Calculated properties

compound & space group & case & method & result & experiment \\
\hline
α-aluminium oxide & No. 167 & external pressure of 3 GPa & PBEsol & mean atomic volume 8.5 Å3/atom & Al2O3 (R-3c) at ambient pressure: volume = 8.47 Å³/atom (diffraction) \\
Ga$_4$S$_2$SeTe & - & 2D sheet, both in-plane lattice constants changed by +1% & LDA & m$_h$* (harmonic average over directions) 0.198 mₑ; E$_{strained}$ − E$_{unstrained}$ 1.807 meV per atom; mean in-plane stress (σ$_{xx}$ + σ$_{yy}$)/2 (negative in compression) 0.950 N/m & - \\